Simulation summary

DFT-r2SCAN gives the C₂CoY(010) surface (No. 38) (11.3-Å-thick slab) a vacuum work function of 4.11 eV.
DFT-PBE gives the (110) surface of B2 HfCo (Pm-3m) (11.2 Å film) a theoretical band-gap energy of 0.00 eV.
DFT (LDA) predicts that a sheet of PbSnBr6 (R3) (2 layers) has a theoretical E_g (direct) of 1.509 eV.
DFT-PBEsol gives N₅Nb₃Ta₂ (No. 187) a unit cell dimension a of 2.931 angstrom and a unit-cell parameter c of 14.32 angstrom.
DFT-r2SCAN gives CoRuSi₄ (No. 123) a volume per atom of 13.6 Å^3/atom.
DFT-PBEsol predicts that Ge₂SeSnTe₂ (No. 156) has a bulk modulus B_0 of 45 GPa.
PBE+D3 gives the GeLi₂O₄Zn(010) surface (No. 12) (4.4-Å-thick slab) a theoretical band-gap energy of 1.62 eV.
PET-OMAD-S (machine-learned potential) predicts that N₅Nb₄ (No. 87) has a volume per atom of 11.1 Å^3/atom. In the lab, N5Nb4 (I4/m) shows a volume of 11.28 Å³/atom (diffraction).
r2SCAN+D4 predicts that Br substituting for Te in Ga4TeSeS2 (P3m1) (1 in 4) (remark: doubtful: it includes the strain energy of another functional's geometry) has an energy of substitution of 0.18 eV.
MACE-MPA-0 (machine-learned potential) gives Co₁₂NbTa₂W (No. 139) a bulk modulus B_0 of 239 GPa.
DFT-PBEsol predicts that ZrP2 (Pnma) has a volumetric mass density of 5.216 g/cm^3, an average nearest-neighbour interatomic distance of 2.580 angstrom, a unit cell dimension a of 6.425 angstrom, a b-axis lattice constant of 3.478 angstrom, a unit-cell parameter c of 8.728 angstrom and an average distance d_avg from P to the 7 nearest atoms of 2.658 angstrom. As measured, ZrP2 (Pnma) has a density of 5.098 g/cm³ (X-ray) and a = 6.493, b = 3.512, c = 8.743 Å (distorted PbCl2 type, orthorhombic, Pnma setting, powder XRD, on the paper's own axes).
DFT-PBEsol predicts that the CdHg₄Te₅(11-20) surface (No. 160) (4.6-Å-thick slab) has an average nearest-neighbour interatomic distance of 2.749 angstrom, a film thickness measured between the outermost atomic centers of 2.840 angstrom and a shortest interatomic distance of 2.747 angstrom.